Q: What does r2SCAN meta-GGA give for LuPaO4 in R-3m?
A: The mean atomic volume is 12.7 Å^3/atom.

Task: estimate the r²SCAN+rVV10 result for trigonal C1 Te2 Zr2 in No. 164.
Answer: spectral bandwidth of optical hyperbolicity 0.11 eV, C* (CIE L*C*h) 14, CIE L* 70, redness (a*) -2, CIE 1976 colour parameter b* 13 and lowest principal plasma energy 1.35 eV

Q: What does r2SCAN meta-GGA give for rhombohedral Al2 F15 Lu3 in No. 167?
A: The total magnetic moment per atom is 0.00 μ_B/atom.

Q: What does DFT (PBEsol) give for cubic antiperovskite Ca3PbN?
A: The electron-phonon resistivity at 300 K along the direction of highest conductivity is 58.51 μΩ-cm, the ρ_max/ρ_min over crystal directions is 1.00, the phonon contribution to the electrical resistivity at 77 K (Ziman formula) is 9.65 μΩ-cm, the phonon-limited TCR at 300 K is 0.369 % per K, the Drude scattering time τ at 300 K is 9.4 fs and the plasma frequency (PBEsol) is 2.99 eV.

Task: estimate the r²SCAN+rVV10 result for monoclinic Au1 Na1 Te1 in No. 11.
Answer: ρ 6.78 g/cm^3, formation energy ΔEcp relative to the most competing phases 33 meV atom⁻¹ and cohesion energy 3.03 eV atom⁻¹

Q: What does r²SCAN+rVV10 give for monoclinic La1 Se3 Tl1 in No. 11?
A: The enthalpy of formation is -1.32 eV atom⁻¹.

Q: What does r²SCAN+rVV10 give for trigonal B1 Br2 Ta2 in No. 164?
A: The total magnetic moment per atom is 0.00 μ_B/atom.

Q: What does r²SCAN+rVV10 give for Ti2Au3Cd2 in I4/mmm?
A: The enthalpy of formation is -0.33 eV atom⁻¹.

Task: estimate the rev-vdW-DF2 result for triclinic Cl5 Lu2 N1 O2 in No. 1.
Answer: total magnetic moment per atom 0.00 μ_B/atom

Q: What does r2SCAN meta-GGA give for ZnGeTeO6 in P312?
A: The electron effective mass for density of states calculations is 0.287 m_0, the electron effective mass in the lightest direction is 0.275 m_0, the electron effective mass in the heaviest direction is 0.332 m_0, the energy separation to the next conduction band at the CBM is 3.85 eV, the hole density-of-states effective mass is 12.709 m_0 and the lowest hole effective mass in any crystal direction is 1.522 m_0.

Task: estimate the HSE06 hybrid DFT result for rhombohedral O6 Re1 V1 in No. 146.
Answer: calculated direct band gap 3.45 eV

Q: What does r²SCAN+rVV10 give for orthorhombic Br5 Ca2 Sb1 Sr2 in No. 71?
A: The enthalpy of formation is -2.10 eV atom⁻¹.

Q: What does PBEsol, quasi-harmonic to first order give for hexagonal Co1 Sn2 Zr6 in No. 189?
A: The mean linear thermal expansivity at 300 K calculated with the PBEsol functional is 8.5 ×10⁻⁶ K⁻¹, the mean linear CTE (300–1000 K, PBEsol) is 8.9 ×10⁻⁶ K⁻¹ and the thermodynamic Gruneisen parameter γth from PBEsol at T = 300 K is 1.52.

Task: estimate the r²SCAN with independent particles and G0W0's gap, where absorption reaches 1 per μm result for monoclinic As1 La1 Li3 Sb1 in No. 10 (gap: G0W0, wavelength: 1064, thickness: 500) (remark: by direct transitions alone, 0.52 eV above the indirect gap).
Answer: photon energy at α = 1 × 10⁴ cm⁻¹ 1.17 eV

Q: What does r²SCAN+rVV10, for the best-conducting or the mean polarisation give for hexagonal Ca1 P1 Pt1 in No. 187?
A: The ħω at interband Im ε = 1 (best-conducting or mean polarization) is 0.93 eV and the lowest plasmon energy ħω_p (highest-conductivity or averaged polarization) is 14.71 eV.

Task: estimate the r2SCAN meta-GGA result for orthorhombic As1 Li1 Yb1 in No. 62.
Answer: enthalpy of formation -1.20 eV atom⁻¹

Task: estimate the r²SCAN+rVV10 result for Ag2SiP2 in I-42d.
Answer: mean atomic volume 18.1 Å^3/atom

Task: estimate the optB86b-vdW result for orthorhombic Br1 I1 In2 in No. 51.
Answer: enthalpy of formation -0.58 eV atom⁻¹

Task: estimate the r2SCAN meta-GGA result for BaGe(BO3)2 in R-3.
Answer: mean atomic volume 11.7 Å^3/atom

Task: estimate the r2SCAN meta-GGA result for NaPtB in Cmce.
Answer: fraction of incident solar radiation absorbed by a flat surface 50 %, −Re(ε)/Im(ε) at a wavelength of 633 nm 0.63, reflectance at 633 nm 52 %, luminous transmittance in daylight (10 nm film) 49 %, polarised reflectance contrast ΔR at 633 nm 51 points and ωp,mid/ωp,max (principal values) 0.95

Q: What does r²SCAN+D4 give for LaOI in P4/nmm?
A: The enthalpy of formation is -3.11 eV atom⁻¹.

Q: What does a learned potential, on a structure that the potential relaxed and DFT didn't give for orthorhombic Al3 Ga2 in No. 47?
A: The mean atomic volume of the structure optimised with a machine-learned potential and not with DFT is 18.39 Å^3/atom, the ΔEf with both energy and relaxation from an ML potential instead of DFT is 0.070 eV atom⁻¹ and the MLIP energy above competing phases (MLIP-relaxed structure, no DFT relaxation) is 70 meV atom⁻¹.

Q: What does r²SCAN, for the best-conducting or the mean polarisation give for hexagonal Hg3 Mg5 Sb1 in No. 193?
A: The lowest plasmon energy ħω_p (highest-conductivity or averaged polarization) is 11.59 eV.

Task: estimate the r2SCAN meta-GGA result for tetragonal Ir2 K1 Si2 in No. 139.
Answer: mean atomic volume 18.6 Å^3/atom

Q: What does r2SCAN meta-GGA give for tetragonal Cd2 La1 O6 Sb1 in No. 86?
A: The formation energy ΔEcp relative to the most competing phases is 9 meV atom⁻¹.

Experimentally, O2 Sr1 Zn1 (Pnma) has a volume of 13.90 Å³/atom (diffraction).
Task: estimate the r²SCAN, at 300 K with vibrations result for orthorhombic O2 Sr1 Zn1 in No. 62.
Answer: vibrationally corrected r²SCAN volume at 300 K 13.94 Å^3/atom

Task: estimate the r2SCAN meta-GGA result for La2Rh3Cd4O2 in I4/mmm.
Answer: enthalpy of formation -1.07 eV atom⁻¹

Q: What does HSE06, of the electrons alone, at long wavelengths give for trigonal Li1 Na3 O6 Ti2 in No. 151?
A: The n is 1.926 and the linear birefringence is 0.286.

Q: What does r2SCAN meta-GGA give for cubic Cd1 Lu2 S4 in No. 227?
A: The enthalpy of formation is -1.92 eV atom⁻¹.

Task: estimate the PBEsol, harmonic result for monoclinic Rh1 Ru1 Sb2 in No. 11 (element: Sb).
Answer: lowest Γ-point optical phonon frequency (PBEsol, negative if imaginary) 83 cm-1, highest zone-centre vibrational frequency in PBEsol neglecting LO–TO splitting 245 cm-1, lowest cell-doubling zone-boundary phonon frequency from PBEsol (imaginary frequencies given as negative) 60 cm-1, most negative imaginary-mode wavenumber calculated with the PBEsol functional (0 if none) 0 cm-1, maximum phonon frequency (PBEsol) 254 cm-1 and mean vibrational frequency calculated with the PBEsol functional 159 cm-1

Task: estimate the r²SCAN+rVV10 result for monoclinic Cl4 Nb1 O3 W1 in No. 8.
Answer: maximum Drude plasma frequency 1.05 eV and plasma frequency anisotropy ωp,max/ωp,mid 1.9

Experimentally, Mg3(PO4)2 (P21/c) has a static permittivity of 5.9 (polycrystal, 96.51% dense, dielectric measurement at 1 MHz).
Q: What does r2SCAN meta-GGA give for farringtonite Mg3(PO4)2 in P21/c?
A: The ε(0) is 5.2.